Calculated properties

Mg-substituted polar orthorhombic Hf0.5Zr0.5O2 with Mg on 3.12% of cation sites and 1.56% of the O sites vacant to compensate it, (111) film, -1% biaxial strain, one Zr16Hf15MgO63 SQS by PBEsol (remark: not checked against measurements) => lattice constant a 5.212 Å, lattice constant b 5.024 Å, lattice constant c 5.050 Å
Co-substituted polar orthorhombic ZrO2 with Co on 3.12% of cation sites and 1.56% of the O sites vacant to compensate it, no applied stress, one SQS realization with cell contents Zr31CoO63 by r2SCAN+rVV10 (remark: not checked against measurements) => lattice constant a 5.262 Å, lattice constant b 5.058 Å, lattice constant c 5.092 Å
Li-In co-doped h-BN-like ZnO (8.33% Li, 8.33% In of cation sites), constrained to be planar, no applied stress, one SQS realization with cell contents Zn40Li4In4O48 by LDA (remark: not checked against measurements) => lattice constant a 3.394 Å, lattice constant c 4.442 Å
sphalerite-type AlN in which compensating vacancies account for 2.08% of the cation positions and 2.08% of the N positions, σ = 0, Al47N47 supercell by PBEsol => lattice constant a 4.388 Å
polar orthorhombic (Pca21) Hf0.5Zr0.5O2 with La on 3.12% of the cation sites and Ta on 3.12% of the cation sites, stress-free, one quasi-random Hf15Zr15LaTaO64 cell by LDA (remark: not checked against measurements) => lattice constant a 5.208 Å, lattice constant b 5.015 Å, lattice constant c 5.031 Å
Ce-doped polar orthorhombic HfO2 (Pca2₁) with Ce on 6.25% of cation sites, no applied stress, one SQS realization with cell contents Hf30Ce2O64 by PBEsol => lattice constant a 5.247 Å, lattice constant b 5.045 Å, lattice constant c 5.071 Å
Ba-doped SrTiO3 perovskite (3 Ba replacing Sr per 4 f.u.), lowest arrangement found, (111) film clamped to the lattice of SrRuO3, space group Pm, pseudocubic axes a ≤ b ≤ c by PBEsol (remark: not checked against measurements; for one orientation of the dopants) => lattice constant a 3.933 Å, lattice constant b 3.935 Å, lattice constant c 3.935 Å, volume per formula unit 60.86 Å³, mean bond angle at the anions that join octahedra 174.1 degrees, largest deviation of a cell angle from 90° 1.0 degrees
tetragonal Na3Hg2 (P4_2/mnm) by r²SCAN => lattice constant a 8.449 Å, lattice constant c 7.700 Å; vs experiment: a = 8.52, c = 7.8 Å (diffraction)